[r2SCAN] silver chromium disulfide in R3m: V/N = 18.3 A^3/atom; vs observed: volume = 18.11 Å³/atom (diffraction)
[PBE] L12 PtNi3 in Pm-3m, at 4 GPa: V/N = 12.0 A^3/atom
[r²SCAN+rVV10] 2H-WS2 in P63/mmc: V/N = 18.1 A^3/atom; vs observed: volume = 17.68 Å³/atom (diffraction)
[rVV10] Sn₂NbMo₂S₁₀ in P3̄m1: V/N = 20.8 A^3/atom
[PBE+U] Na₅GdO₄ in Pmmn: V/N = 16.9 A^3/atom
[PBE] In3GaP2As2 in Cm, +2% biaxial strain in the (001) plane: V/N = 27.1 A^3/atom
[SevenNet-0 (machine-learned potential)] Eu2ZnSe3 in I4/mmm: V/N = 26.3 A^3/atom
[PBE] La2Fe2AlB2 in C2/c: V/N = 16.0 A^3/atom
[rev-vdW-DF2] W₃VS₅Se₃ in P3m1, (0001)-plane biaxial strain: +2%: V/N = 19.3 A^3/atom
[MACE-MPA-0 (machine-learned potential)] ordered Ge₀.₂₅Si₀.₇₅O₂ in C2, (100)-plane biaxial strain: -2.4%: V/N = 15.0 A^3/atom
[optB88-vdW] ordered WS₀.₂₅Se₁.₇₅ in P3m1: V/N = 21.0 A^3/atom
[PBE] NbWHf₂O₈ in Immm: V/N = 12.1 A^3/atom
[PBEsol] Mo3Ni3Ge2Si in P-6: V/N = 13.0 A^3/atom
[PBEsol] InGa₂Al₂N₅ in R3m, +1.5% uniaxial strain parallel to [11̄00]: V/N = 11.9 A^3/atom
[PET-MAD-S 1.6 (machine-learned potential)] AuHgSn₈ in C222: V/N = 26.4 A^3/atom
[PBE+D3] ordered AlP₀.₄As₀.₆ in R3m: V/N = 22.3 A^3/atom